Computed values

Formula  Space group  Case  measured  Functional  Remark  Result
trigonal ordered Mg0.5Zn0.5O  #156  (11-20) surface, 6.6 Å film  -  PBE+D3(BJ)  -  electron affinity χ 3.60 eV
monoclinic TiAl  #12  (0 1 0) surface, 10.2 Å film  -  PBE  -  electronic DOS in a window of about ±0.2 eV centered on the Fermi energy 0.725 states/eV per atom
rock-salt InN  -  (0 0 1) surface, 4.7 Å film  -  PBEsol  -  average nearest-neighbor distance 2.289 angstrom; film thickness measured between the outermost atomic centers 2.311 angstrom; min. internuclear distance 2.289 angstrom
MgTe  F-43m  -  MgTe (P63mc): volume 32.42 Å³/atom (diffraction)  PBE  -  cell volume per atom 34.4 A^3/atom
orthorhombic Pt3ZnS4O2  #38  -  -  PBEsol  -  electronic DOS in a window of about ±0.4 eV centered on the Fermi energy 0.178 states/eV per atom
Na2CuTiS4  P-6m2  Nb substituting for Ti, 1 in 4  -  PBEsol  doubtful  electronic DOS in a window of about ±0.4 eV centered on the Fermi energy 0.519 states/eV per atom
ZrNiSi2  Pmn21  -  -  PBE  -  enthalpy of formation -0.64 eV/atom
orthorhombic PtNiSi2  #26  (0 1 0) surface, 17.6 Å film  -  PBE  -  surface energy per unit area 1.97 J/m²
trigonal V3CN2  #164  -  -  PBE  -  lattice parameter along the a axis 2.913 angstrom; unit-cell parameter c 7.217 angstrom
YSc4N5  I4/mmm  -  -  PBEsol  -  electronic DOS in a window of about ±0.2 eV centered on the Fermi energy 0.028 states/eV per atom
hexagonal ordered Ta0.5Nb0.5C  #187  -  -  MACE-MPA-0 (machine-learned potential)  without LO-TO splitting  highest optical phonon frequency at Γ 683 cm-1
bcc Fe  -  substitutional Zn dopant (ZnFe), 1 in 32  -  SevenNet-0 (machine-learned potential)  -  ΔE_sub -0.34 eV
cubic ordered CsBr0.5Cl0.5  #225  -  -  r²SCAN  -  B_0 17 GPa
monoclinic TaSnTe4  #10  atomically thin sheet, 1 layer  -  vdW-DF-cx  doubtful: it includes the strain energy of another functional's geometry  enthalpy of formation -0.08 eV/atom
Zr  -  (111)-oriented slab, about 10 Å thick, with Ti for the outermost Zr  -  r²SCAN  -  electronic DOS in a window of about ±0.2 eV centered on the Fermi energy 1.197 states/eV per atom; degree of spin polarisation around E_F 39.04 %; largest atomic spin magnetic moment 0.719 μ_B
Mo2STe3  P3m1  As substituting for Te (site 2 of 3), 1 in 12  -  rev-vdW-DF2  -  calculated ε(lowest unoccupied) − ε(highest occupied) 0.000 eV
PdNiSi2  P21  -  -  PET-OMat-S (machine-learned potential)  -  enthalpy of formation -0.34 eV/atom
monoclinic AgCu3Ni2Sn2  #6  neutral Sn-on-Ni antisite defect (SnNi) (site 2 of 2), 32-atom cell  -  PBEsol  -  mean outward displacement of first-shell atoms from the defect site 0.100 angstrom; greatest distance moved by any host atom 0.293 angstrom
monoclinic ordered Sc0.5In0.5N  #12  -  -  PBE  -  enthalpy of formation -0.76 eV/atom
L10 FePt  P4/mmm  -  a = 2.722, c = 3.7 Å; FePt (tetraferroplatinum, tetragonal, P4/mmm): density 15.16 g/cm³  PBEsol  -  lattice parameter along the a axis 2.686 angstrom; unit-cell parameter c 3.717 angstrom; mass density 15.54 g/cc; average nearest-neighbor distance 2.657 angstrom; min. internuclear distance 2.657 angstrom
Zr3Ag4Ge2  P31m  -  -  PBE  -  lattice parameter along the a axis 6.943 angstrom; unit-cell parameter c 4.066 angstrom
tetragonal PtCu2  #139  (1 0 0) surface, 5.5 Å film  -  rev-vdW-DF2  -  electronic DOS in a window of about ±0.2 eV centered on the Fermi energy 0.733 states/eV per atom
orthorhombic ordered W0.5Mo0.5  #74  (0 1 0) surface, 8.9 Å film  -  r²SCAN  -  electronic DOS in a window of about ±0.2 eV centered on the Fermi energy 0.710 states/eV per atom
BC8  -  atomically thin sheet, middle pair  -  PBE  -  work function 5.38 eV
orthorhombic Ca3Ga8  #71  Zn-for-Ga substitution (ZnGa) (site 2 of 4), 12.5% Zn  -  revPBE+D3(BJ)  -  electronic DOS in a window of about ±0.4 eV centered on the Fermi energy 0.351 states/eV per atom
PbSnSeTe  R3m  (11-20) surface, 8.9 Å film  -  PBEsol  -  electron affinity χ 3.89 eV
rhombohedral ordered GaAs0.8Sb0.2  #160  (11-20) surface, 6.2 Å film  -  PBE  -  average nearest-neighbor distance 2.501 angstrom; film thickness measured between the outermost atomic centers 5.002 angstrom; min. internuclear distance 2.463 angstrom
monoclinic CaMgC2N4  #12  (0 1 0) surface, 8.6 Å film  -  PET-OMAD-S (machine-learned potential)  -  surface energy per unit area 0.65 J/m²
tetragonal NbNO  #109  (1 1 0) surface, 9.7 Å film  -  LAK  -  electron affinity χ 4.48 eV
C49-TiSi2  -  (0 0 1) surface, 7.1 Å film  -  r²SCAN  -  electronic DOS in a window of about ±0.2 eV centered on the Fermi energy 0.421 states/eV per atom
SnSi3O8  C2  -  -  PBE0@PBE  -  calculated widest DOS gap near the Fermi level E_F 6.205 eV; calculated ε(lowest unoccupied) − ε(highest occupied) 6.205 eV
gray antimony (Sb)  -  (0001) surface, 18.4 Å film  Sb (R-3m): work function 4.56 eV (approximate, photoelectric threshold)  PBEsol  -  work function 4.30 eV